Calculated properties

Calculations on cesium gold manganese chloride (Cs2AuMnCl6) (space group P-3m1) (at 2 GPa) with GGA-PBE yield a cell parameter a of 7.102 Å, a c of 6.180 Å, a mass density of 4.493 g/cc, a mean nearest-neighbour (NN) spacing of 2.710 Å, a min. Au–1NN distance of 2.654 Å and a longest Au–neighbour distance in the first coordination sphere of 2.654 Å.

With GGA-PBE, we obtain for bismutocolumbite (bismuth niobate) a cell parameter a of 5.793 Å, a lattice parameter b of 11.80 Å, a c of 5.063 Å, a mass density of 7.022 g/cc and a mean nearest-neighbour (NN) spacing of 1.949 Å. As measured, it has a = 5.683, b = 11.717, c = 4.985 Å (diffraction, on the paper's own axes). As measured, BiNbO4 (phase not stated) has a density of 7.297 g/cm³ (from XRD lattice parameters).

With GGA-PBEsol, we obtain for ZrMoP (space group P-62m) (-1.6% biaxial strain in the (0001) plane) a cell parameter a of 6.771 Å, a c of 3.462 Å, a mass density of 7.906 g/cc, a mean nearest-neighbour (NN) spacing of 2.548 Å, a min. Zr–1NN distance of 2.687 Å and a longest Zr–neighbour distance in the first coordination sphere of 2.962 Å.

Calculations on ordered Cd0.2Zn0.8Se (space group R3m) with GGA-PBEsol yield a cell parameter a of 4.041 Å, a c of 49.84 Å, a mass density of 5.432 g/cc and a mean nearest-neighbour (NN) spacing of 2.455 Å.

Calculations on HfZrTiN3 (space group Imm2) (-1.5% uniaxial strain along [100]) with GGA-PBEsol yield a cell parameter a of 3.088 Å, a lattice parameter b of 4.450 Å, a c of 9.455 Å, a mass density of 9.191 g/cc, a mean nearest-neighbour (NN) spacing of 2.177 Å and a min. N–1NN distance of 2.162 Å.

Calculations on SiSn (space group P63mc) with GGA-PBEsol yield a cell parameter a of 4.233 Å, a c of 13.87 Å, a mass density of 4.530 g/cc and a mean nearest-neighbour (NN) spacing of 2.592 Å.

With GGA-PBE, we obtain for tantalum vanadium nitride (TaVN2) (space group P-6) (-0.75% uniaxial strain along [1-100]) a cell parameter a of 5.060 Å, a c of 5.647 Å, a mass density of 10.29 g/cc, a mean nearest-neighbour (NN) spacing of 2.014 Å, a min. V–1NN distance of 1.923 Å and a longest V–neighbour distance in the first coordination sphere of 2.092 Å.

Calculations on the Ta-Re compound Ta3Re7 (space group P3m1) (at 6 GPa) with GGA-PBEsol yield a cell parameter a of 2.758 Å, a c of 23.18 Å, a mass density of 20.07 g/cc, a mean nearest-neighbour (NN) spacing of 2.699 Å, a min. Re–1NN distance of 2.653 Å and a longest Re–neighbour distance in the first coordination sphere of 2.909 Å.